* rhombohedral germanium telluride, +1% biaxial strain in the (0001) plane: optB88-vdW calculated max. energy gap near EF 0.565 eV, calculated energy gap between occupied and unoccupied states 0.565 eV; vs experiment: unstrained GeTe (R3m): optical gap = 0.8 eV (crystalline, approximate absorption edge, probably Burstein-shifted above the true gap)
* BiGaO3 in R3c: PBE calculated max. energy gap near EF 2.928 eV, calculated energy gap between occupied and unoccupied states 2.928 eV
* magnesium metasilicate (MgSiO3) in C2/m, Ag replacing Mg, 1 in every 6 substituted: PBE calculated max. energy gap near EF 2.426 eV, calculated energy gap between occupied and unoccupied states 0.022 eV; vs experiment: undoped MgSiO3 (enstatite, Pbca): band gap = 8.8 eV (300 K, normal-incidence specular reflectance)
* NaLiC2 in C2: HSE06@PBE calculated max. energy gap near EF 4.631 eV, calculated energy gap between occupied and unoccupied states 4.631 eV
* Sn2GeSi3N8 in Pm, neutral H at an interstitial site, calculated in a cell of 28 atoms: PBE calculated max. energy gap near EF 0.535 eV, calculated energy gap between occupied and unoccupied states 0.000 eV
* NaMnAs in P4/nmm, neutral vacant Na site, calculated in a cell of 24 atoms: LDA calculated max. energy gap near EF 0.209 eV, calculated energy gap between occupied and unoccupied states 0.000 eV
* Al5PAs2Sb2 in Cm: r2SCAN calculated max. energy gap near EF 1.271 eV, calculated energy gap between occupied and unoccupied states 1.271 eV
* SbFeSe3 in R3: HSEsol calculated max. energy gap near EF 1.064 eV, calculated energy gap between occupied and unoccupied states 1.064 eV, largest local spin magnetic moment μ_spin 3.641 μ_B
* ordered CdS0.8Se0.2 in R3m: PBE calculated max. energy gap near EF 0.679 eV, calculated energy gap between occupied and unoccupied states 0.679 eV
* InTe in P63/mmc, under -1.2% of biaxial strain in the (0001) plane: PBE0 calculated max. energy gap near EF 1.615 eV, calculated energy gap between occupied and unoccupied states 1.615 eV; vs experiment: InTe (P63/mmc): band gap = 2.1 eV (film, 1 layer, scanning tunnelling spectroscopy)
* Mo4SeS3Te4, isolated sheet: HSE06 calculated max. energy gap near EF 1.773 eV, calculated energy gap between occupied and unoccupied states 1.773 eV
* MgZn5O6 in R3, neutral Zn vacancy (site 3 of 3), 24-atom cell: PBEsol (remark: doubtful: the moment doesn't fit the electron count, so bands are partly filled on this k-mesh) calculated max. energy gap near EF 1.426 eV, calculated energy gap between occupied and unoccupied states 0.000 eV
* ordered Mg0.75Zn0.25O in Pm-3m, neutral vacant Mg site, calculated in a cell of 32 atoms: PBEsol calculated max. energy gap near EF 2.522 eV, calculated energy gap between occupied and unoccupied states 0.000 eV
* ordered Mg0.5Zn0.5Se in P-4m2: RPBE calculated max. energy gap near EF 1.907 eV, calculated energy gap between occupied and unoccupied states 1.907 eV
* In6P5As in C222, neutral vacant P site (site 3 of 3), calculated in a cell of 24 atoms: r2SCAN calculated max. energy gap near EF 0.229 eV, calculated energy gap between occupied and unoccupied states 0.000 eV
* monoclinic sodium hydroxide, neutral O interstitial, calculated in a cell of 24 atoms: HSE06@PBE calculated max. energy gap near EF 2.610 eV, calculated energy gap between occupied and unoccupied states 1.386 eV, total spin moment ms of the cell 2 μ_B, largest local spin magnetic moment μ_spin 0.649 μ_B